Calculated properties

compound & symmetry & system & method & result & measured \\
\hline
Cs$_2$NaMnF$_6$ & C2/m & - & PBE+U & maximum spin magnetic moment on a single atom 3.820 Bohr magnetons & - \\
wurtzite gallium nitride & P6$_3$mc & - & PBE & a-axis length 3.219 Å; c lattice constant 5.245 Å; ρ$_{calc}$ 5.909 g/cm^3; nearest-neighbor distance averaged over all atoms 1.968 Å; smallest separation between any gallium atom and another atom 1.968 Å & a = 3.189, c = 5.185 Å (hexagonal), density 6.095 g/cm³ \\
Hf2W & Cmmm & +1.2% uniaxial strain along [010] & PBEsol & longest center-to-vertex distance in the W coordination polyhedron 2.639 Å; mean transverse strain ε$_{trans}$ -0.332 % & - \\
lanthanum niobate (LaNbO$_4$) & P$\bar{4}$m2 & cell parameters taken from YNbO$_4$ & PBE & theoretical minimum vertical band gap 1.366 eV & unstrained LaNbO4 (monoclinic fergusonite, C2/c): band gap 4.35 eV (powder, UV-vis diffuse reflectance) \\